Simulation summary

* magnesium phosphide in P-3m1, (0001) biaxial strain, ε = -1%: DFT-PBEsol a-axis lattice constant 4.095 Å, lattice constant c 6.522 Å, theoretical density 2.364 g/cm^3, nearest-neighbor distance averaged over all atoms 2.562 Å, d_min(P–first shell) 2.501 Å, largest P–ligand distance in the first coordination shell 2.805 Å [measured: unstrained Mg3P2 (Ia-3): density = 2.055 g/cm³]
* VRh₃Co₃As₄ in P-6m2: DFT-PBE a-axis lattice constant 7.050 Å, lattice constant c 3.603 Å
* NaLiCrF₅ in P-1: PBE+U a-axis lattice constant 5.451 Å, b lattice parameter 5.853 Å, lattice constant c 7.367 Å
* copper gallium sulfide in P3m1: DFT-PBE a-axis lattice constant 3.817 Å, lattice constant c 6.255 Å, theoretical density 4.154 g/cm^3, nearest-neighbor distance averaged over all atoms 2.287 Å, d_min(Cu–first shell) 2.288 Å, largest Cu–ligand distance in the first coordination shell 2.361 Å [measured: CuGaS2 (chalcopyrite, I-42d): density = 4.35 g/cm³]
* Pt₆STe₅ in Cm: DFT-PBEsol a-axis lattice constant 6.748 Å, b lattice parameter 11.67 Å, lattice constant c 6.986 Å, theoretical density 11.76 g/cm^3, nearest-neighbor distance averaged over all atoms 2.506 Å, angle between the a and c axes of the conventional cell 109.2 deg
* FeGeSi in Cmmm, (001) biaxial strain, ε = -3%: DFT-PBEsol a-axis lattice constant 4.652 Å, b lattice parameter 7.800 Å, lattice constant c 8.221 Å, theoretical density 6.973 g/cm^3, nearest-neighbor distance averaged over all atoms 2.391 Å, d_min(Fe–first shell) 2.326 Å
* Pt₂Hg₂O₇ in Fd-3m: DFT-PBE a-axis lattice constant 10.33 Å, theoretical density 10.88 g/cm^3, nearest-neighbor distance averaged over all atoms 2.061 Å, d_min(Pt–first shell) 1.995 Å, largest Pt–ligand distance in the first coordination shell 1.995 Å
* BST50 in R3m, (0001) biaxial strain, ε = -3%: DFT-PBE a-axis lattice constant 5.488 Å, lattice constant c 14.14 Å, theoretical density 5.629 g/cm^3, nearest-neighbor distance averaged over all atoms 2.051 Å, d_min(Ti–first shell) 1.882 Å, largest Ti–ligand distance in the first coordination shell 1.884 Å
* niobium phosphide in I4₁md: DFT-PBE a-axis lattice constant 3.344 Å, lattice constant c 11.44 Å, theoretical density 6.434 g/cm^3, nearest-neighbor distance averaged over all atoms 2.541 Å [measured: a = 3.334, c = 11.378 Å (β, NbAs type), density = 6.48 g/cm³ (β)]
* Pt2GeSi in P21/m, +0.5% biaxial strain in the (001) plane: DFT-PBEsol a-axis lattice constant 5.680 Å, b lattice parameter 3.655 Å, lattice constant c 6.003 Å, theoretical density 13.08 g/cm^3, nearest-neighbor distance averaged over all atoms 2.440 Å, d_min(Pt–first shell) 2.405 Å
* 1T-zirconium ditelluride: rVV10 a-axis lattice constant 4.017 Å, lattice constant c 6.726 Å, theoretical density 6.121 g/cm^3, nearest-neighbor distance averaged over all atoms 2.937 Å, minimum Zr–neighbor distance d_min 2.937 Å [measured: a = 3.952, c = 6.66 Å (hexagonal), density = 6.38 g/cm³]
* AgAu2Sn in Pmm2, +1.2% uniaxial strain along [010]: DFT-r2SCAN a-axis lattice constant 4.871 Å, b lattice parameter 5.964 Å, lattice constant c 5.241 Å, theoretical density 13.53 g/cm^3, nearest-neighbor distance averaged over all atoms 2.932 Å, d_min(Ag–first shell) 2.931 Å
* rhombohedral BTO, (0001) biaxial strain, ε = +2.4%: DFT-PBE a-axis lattice constant 5.863 Å, lattice constant c 7.026 Å, theoretical density 5.555 g/cm^3, nearest-neighbor distance averaged over all atoms 2.054 Å, d_min(Ba–first shell) 2.794 Å, largest Ba–ligand distance in the first coordination shell 2.991 Å [measured: unstrained BaTiO3 (R3m): a = 5.656, c = 6.953 Å (diffraction); unstrained BaTiO3 (tetragonal, P4mm): density = 5.9988 g/cm³ (single crystal, 298 K)]
* In₈TeS₃Se₄ in P3m1: r2SCAN+D3(BJ) a-axis lattice constant 4.005 Å, lattice constant c 33.58 Å, theoretical density 5.191 g/cm^3, nearest-neighbor distance averaged over all atoms 2.625 Å, d_min(Se–first shell) 2.639 Å, largest Se–ligand distance in the first coordination shell 2.642 Å
* Mg₃FeSi₂O₈ in Pmc2₁: PBE+U a-axis lattice constant 6.089 Å, b lattice parameter 4.804 Å, lattice constant c 10.40 Å
* Zn₄InGaO₇ in P6₃/mmc, (0001) biaxial strain, ε = +2.4%: DFT-PBE a-axis lattice constant 3.410 Å, lattice constant c 32.69 Å, theoretical density 5.630 g/cm^3, nearest-neighbor distance averaged over all atoms 2.004 Å, d_min(Zn–first shell) 1.986 Å, largest Zn–ligand distance in the first coordination shell 2.054 Å [measured: unstrained Zn4InGaO7 (P63/mmc): a = 3.285, c = 32.906 Å (single crystal, single-crystal XRD)]
* NaFeBO3 in C2/c: PBE+U a-axis lattice constant 5.060 Å, b lattice parameter 9.019 Å, lattice constant c 5.760 Å, angle between the a and c axes of the conventional cell 97.70 deg
* KLaTi₂O₆ in P4/mmm, (001) biaxial strain, ε = -2.4%: DFT-PBEsol a-axis lattice constant 3.793 Å, lattice constant c 7.955 Å, theoretical density 5.364 g/cm^3, nearest-neighbor distance averaged over all atoms 2.076 Å, d_min(K–first shell) 2.682 Å, largest K–ligand distance in the first coordination shell 2.868 Å
* NbWMoC₃ in P3m1: DFT-PBE a-axis lattice constant 2.959 Å, lattice constant c 8.566 Å, theoretical density 10.45 g/cm^3, nearest-neighbor distance averaged over all atoms 2.207 Å
* Co₂Ni₃Cu₂ in Cm, -0.8% uniaxial strain parallel to [001]: DFT-PBEsol a-axis lattice constant 8.215 Å, b lattice parameter 2.468 Å, lattice constant c 7.367 Å, theoretical density 9.406 g/cm^3, nearest-neighbor distance averaged over all atoms 2.426 Å, d_min(Cu–first shell) 2.457 Å
* rock-salt vanadium carbide: DFT-PBEsol a-axis lattice constant 4.125 Å, theoretical density 5.957 g/cm^3, nearest-neighbor distance averaged over all atoms 2.062 Å [measured: a = 4.18 Å (NaCl type), density = 5.77 g/cm³ (face-centred cubic)]
* W₄TaN₅ in I4/m, under 3 GPa pressure: DFT-PBEsol a-axis lattice constant 7.078 Å, lattice constant c 4.113 Å, theoretical density 15.90 g/cm^3, nearest-neighbor distance averaged over all atoms 2.099 Å
* W₂GeSi₃ in Amm2, (001) biaxial strain, ε = -0.75%: DFT-PBEsol a-axis lattice constant 4.534 Å, b lattice parameter 4.535 Å, lattice constant c 7.934 Å, theoretical density 10.68 g/cm^3, nearest-neighbor distance averaged over all atoms 2.604 Å, d_min(Si–first shell) 2.594 Å
* PtCu₂ in Immm: DFT-PBE a-axis lattice constant 2.728 Å, b lattice parameter 3.661 Å, lattice constant c 7.970 Å, average of the 12 shortest interatomic distances from the Cu site 2.657 Å
* ScAl₂N₃ in P3m1: DFT-PBEsol a-axis lattice constant 3.193 Å, lattice constant c 7.953 Å, theoretical density 3.333 g/cm^3, nearest-neighbor distance averaged over all atoms 1.925 Å, d_min(N–first shell) 1.892 Å, largest N–ligand distance in the first coordination shell 2.130 Å
* Mn3Ru3In2C2 in P4mm: DFT-PBEsol a-axis lattice constant 4.018 Å, lattice constant c 7.897 Å, theoretical density 9.401 g/cm^3, nearest-neighbor distance averaged over all atoms 2.134 Å, d_min(Ru–first shell) 1.976 Å, largest Ru–ligand distance in the first coordination shell 2.087 Å
* MgZnO₂ in R3m, (0001) biaxial strain, ε = +1.6%: DFT-PBEsol a-axis lattice constant 3.286 Å, lattice constant c 15.52 Å, theoretical density 4.176 g/cm^3, nearest-neighbor distance averaged over all atoms 1.980 Å, d_min(O–first shell) 1.977 Å, largest O–ligand distance in the first coordination shell 2.001 Å
* Ta₁₀Ge₃Si₃ in Fmm2, +0.8% uniaxial strain parallel to [100]: DFT-PBE a-axis lattice constant 9.425 Å, b lattice parameter 12.01 Å, lattice constant c 9.331 Å, theoretical density 13.28 g/cm^3, nearest-neighbor distance averaged over all atoms 2.618 Å, d_min(Ge–first shell) 2.495 Å
* Fe₂Co₃Pt₃ in P-4m2, -2.4% uniaxial strain parallel to [001]: DFT-PBE a-axis lattice constant 3.777 Å, lattice constant c 7.308 Å, theoretical density 13.91 g/cm^3, nearest-neighbor distance averaged over all atoms 2.596 Å, d_min(Co–first shell) 2.570 Å, largest Co–ligand distance in the first coordination shell 2.683 Å
* Na₂Mn₃VO₈ in R-3m, under 8 GPa pressure: DFT-PBEsol a-axis lattice constant 5.831 Å, lattice constant c 14.47 Å, theoretical density 4.557 g/cm^3, nearest-neighbor distance averaged over all atoms 1.942 Å, d_min(V–first shell) 1.946 Å, largest V–ligand distance in the first coordination shell 1.946 Å
* NbVO₄ in Pmn2₁, +2.25% uniaxial strain parallel to [010]: DFT-PBEsol a-axis lattice constant 2.970 Å, b lattice parameter 9.577 Å, lattice constant c 4.611 Å, theoretical density 5.264 g/cm^3, nearest-neighbor distance averaged over all atoms 1.921 Å, d_min(Nb–first shell) 1.867 Å
* bismuthinite (bismuth(III) sulfide): r2SCAN+D3(BJ) a-axis lattice constant 11.35 Å, b lattice parameter 3.982 Å, lattice constant c 11.07 Å, theoretical density 6.824 g/cm^3, nearest-neighbor distance averaged over all atoms 2.654 Å, d_min(S–first shell) 2.607 Å [measured: a = 11.345, b = 3.994, c = 11.193 Å (diffraction, on the paper's own axes), density = 6.78 g/cm³ (bismuthinite)]